How well do first-principles methods describe A15 Mo3Pt?

Volume. Calculations give 14.98 Å³/atom with DFT-LDA, 15.36 Å³/atom with r²SCAN+rVV10, 15.22 Å³/atom with DFT (PBEsol), 15.71 Å³/atom with DFT (PBE), 15.22 Å³/atom with SG4, 15.41 Å³/atom with TM, 15.66 Å³/atom with PET-OMat-S (machine-learned potential), 15.24 Å³/atom with HSE06 hybrid DFT, 16.04 Å³/atom with EAM (force field), 15.3 Å³/atom with MS0, 15.48 Å³/atom with r2SCAN meta-GGA, 15.7 Å³/atom with r²SCAN-L, 15.5 Å³/atom with PET-MAD-S 1.6 (machine-learned potential) and 15.81 Å³/atom with SevenNet-0 (machine-learned potential). Experiment gives 15.50 Å³/atom (diffraction).

Lattice constant a. Calculations give 5.009 Å with DFT (PBE), 4.989 Å with r2SCAN meta-GGA, 4.957 Å with DFT (PBEsol) and 4.937 Å with DFT-LDA. Measurements give 4.987 Å and 4.989 Å (A15).

Band gap. Calculations give 0.00 eV with SG4, 0.00 eV with TPSS, 0.00 eV with WC+SOC, 0.00 eV with AM05, 0.00 eV with DFT (PBEsol), 0.00 eV with MS0, 0.00 eV with r²SCAN+rVV10, 0.00 eV with r2SCAN meta-GGA, 0.00 eV with DFT (PBE), 0.00 eV with LAK, 0.00 eV with DFT-LDA, 0.00 eV with HSE06 hybrid DFT, 0.00 eV with HSE12s and 0.00 eV with HSE03. In the lab it is 0 eV (A15, a metal, no gap).

Superconducting temperature. Calculations give 9.2 K with anisotropic Eliashberg theory in PBEsol, 9 K with PBEsol + SOC, 9.8 K with PBEsol + SOC, by Allen and Dynes formula, 7.7 K with isotropic Eliashberg theory in PBEsol and 9.2 K with PBEsol + SOC, by McMillan's formula. Experiment gives 8.8 K (A15).